## ordered Mg<sub>0.5</sub>Zn<sub>0.5</sub>O [R-3m]
HSE06@PBE results
calculated minimum direct band gap: 4.539 eV
experimental value: Mg0.5Zn0.5O (alloy, P63mc): band gap 4.5 eV (film)

## RhCo<sub>2</sub>(10-10) surface [P-3m1], 11.3 Å film
LDA results
calculated bandgap energy: 0.00 eV

## ordered GaSb<sub>0.75</sub>P<sub>0.25</sub> [P-43m], Te<sub>Sb</sub>, 16.7% Te
SCAN results
remark: doubtful
density of states within about 0.4 eV of the Fermi energy: 0.196 states/eV per atom

## orthorhombic perovskite SrZrO<sub>3</sub>(001) surface [Pnma], 8.6 Å film
r2SCAN+rVV10 results
remark: doubtful: it includes the strain energy of another functional's geometry
surface formation energy: 1.52 J/m^2

## AlBN2, (11-20) film, about 7 Å thick ({110} on the underlying cubic axes), with Sc for the outermost Al
HSE03 results
electron affinity: 1.35 eV

## Pd(111) surface, 13.7 Å film
GGA-PBE results
average nearest-neighbor distance ⟨d<sub>NN</sub>⟩: 2.783 Å
slab thickness between the outermost nuclei: 11.39 Å
minimum atomic pair distance r<sub>min</sub>: 2.782 Å

## W<sub>2</sub>MoS<sub>4</sub>Se<sub>2</sub> [Cm]
PET-OMat-S+D3(BJ) (machine-learned potential) results
ΔE<sub>f</sub>: -0.84 eV per atom

## NbWS<sub>4</sub>, P<sub>S</sub> (next to 1 Nb and 2 W) in a sheet, 6.25% P
GGA-PBE results
density of states within about 0.4 eV of the Fermi energy: 0.495 states/eV per atom

## CaF2-type PtAl<sub>2</sub>, V<sub>Pt</sub><sup>×</sup>, 24-atom cell
GGA-PBEsol results
density of states within about 0.4 eV of the Fermi energy: 0.395 states/eV per atom

## A15 V<sub>3</sub>Si [Pm-3n], As<sub>Si</sub>, 12.5% As
GGA-PBE results
total spin magnetic moment of the cell: 0.096 μ_B
maximum spin magnetic moment on a single atom: 0.003 μ_B

## NbW<sub>2</sub>CrP<sub>2</sub> [P4mm]
AM05 results
density of states within about 0.4 eV of the Fermi energy: 0.564 states/eV per atom

## α-Ca(110) surface, 7.8 Å film
GGA-PBE results
density of states within about 0.2 eV of the Fermi energy: 1.360 states/eV per atom

## TaNbN [P31m], B<sub>N</sub> (site 2 of 2), 1 in 9
r²SCAN results
density of states within about 0.4 eV of the Fermi energy: 0.339 states/eV per atom

## ZnSiN<sub>2</sub> [P3m1]
GGA-PBEsol results
average electron effective mass: 0.23 m₀

## TiSeTe [R3m]
LDA results
density of states within about 0.2 eV of the Fermi energy: 0.603 states/eV per atom
⟨v<sub>F</sub>⟩: 1.912 10⁵ m/s

## WTiO4 [I-4m2], (100) surface, 3.9 Å film
WC results
density of states within about 0.2 eV of the Fermi energy: 0.507 states/eV per atom

## Ni<sub>3</sub>Fe(100) surface [Pmmn], 6.1 Å film
GGA-PBE results
density of states within about 0.2 eV of the Fermi energy: 1.168 states/eV per atom
spin polarization ratio near the Fermi energy: -77.87 %
maximum spin magnetic moment on a single atom: 2.940 μ_B

## Cs<sub>3</sub>OCl [P6<sub>3</sub>/mmc]
LDA results
average electron effective mass: 0.36 m₀

## Na2PdH4 [I4/mmm]
SevenNet-0 (machine-learned potential) results
cell volume per atom: 13.5 Å3/atom

## stage-1 LiC<sub>6</sub>(10-10) surface, 11.2 Å film
GGA-PBE results
density of states within about 0.2 eV of the Fermi energy: 0.275 states/eV per atom

## Ga<sub>7</sub>As<sub>3</sub>PSb<sub>3</sub> [P1], Be<sub>Ga</sub> (site 4 of 7), 1 in 14
GGA-PBEsol results
calculated largest energy gap near the Fermi level: 0.201 eV
calculated highest occupied to lowest unoccupied eigenvalue gap: 0.000 eV

## δ-Al<sub>3</sub>Ni<sub>2</sub>
GGA-PBE results
ΔE<sub>f</sub>: -0.62 eV per atom
experimental value: formation enthalpy -282.4 kJ/mol (hexagonal, 298 K)

## InGaAlAs<sub>3</sub>(10-10) surface [P6<sub>3</sub>mc], 10.6 Å film
r²SCAN results
surface formation energy: 0.57 J/m^2

## ordered PbS<sub>0.25</sub>Se<sub>0.5</sub>Te<sub>0.25</sub> [Cm], ultrathin sheet, 2 layers
WC results
calculated minimum direct band gap: 0.898 eV